Computed values

the bismuth sulfide Bi₂S₃ in P31c (under biaxial strain of -1.6% in the (0001) plane) was studied in PET-OMAD-S (machine-learned potential), where its average volume per atom equals 24.3 Å3/atom. Experiment gives unstrained Bi2S3 (Pnma) a volume of 25.11 Å³/atom (diffraction).

the strontium platinum tin germanide SrPt₂SnGe in P4/nmm was studied in r2SCAN+SOC, where its electronic density of states near the Fermi level (within about 0.2 eV) equals 0.435 states/eV per atom.

Within rev-vdW-DF2, the hafnium platinum selenide Hf₃PtSe₈ in P1 (P1-ordered) (remark: doubtful: the gap is so narrow that the bands may be inverted) is found to have an electron effective mass of 0.62 m₀.

Within HSE06@PBE, a sheet of Cd2SSe (remark: doubtful) is found to have a VBM depth below vacuum of 5.21 eV.

Within PBEsol, the zirconium oxide Zr₃O in P6₃22 is found to have an average volume per atom of 17.4 Å3/atom. Experimentally, Zr3O (R-3c) has a volume of 17.83 Å³/atom (diffraction).

Within r2SCAN-L, SiNH₆F in R3m (under 2 GPa pressure) is found to have a median optical transition energy of 10.34 eV.

intermetallic ZrTi₆Sn₄ in R3̄m was studied in MS1, where its theoretical VBM–CBM gap equals 0.00 eV.

intermetallic Ir₂NiCu₂Al₅ in Cm was studied in r²SCAN, where its shortest Cu–X distance (X in the first shell) equals 2.475 Å and its distance from Cu to its farthest first-shell neighbor equals 2.839 Å.

the cobalt silicide Co₅Si₃ in Cmmm was studied in r²SCAN, where its average volume per atom equals 10.3 Å3/atom.

ordered Ba₀.₇₅Sr₀.₂₅CuO₂ in Cm (under biaxial strain of +1% in the (010) plane) was studied in MACE-MPA-0 (machine-learned potential), where its average volume per atom equals 16.7 Å3/atom.

the mercury magnesium telluride Hg₂MgTe₃ in I4/mmm was studied in MACE-MPA-0 (machine-learned potential), where its bulk elastic modulus equals 21 GPa.

C₆H₁₈AlCl₃N₂ in Pnma (-1% uniaxial deformation along [100]) was studied in PET-OMAD-S+D3(BJ) (machine-learned potential), where its average volume per atom equals 9.3 Å3/atom. In experiments on unstrained C6H18AlCl3N2 (Pnma), the volume is 10.38 Å³/atom (203 K, diffraction).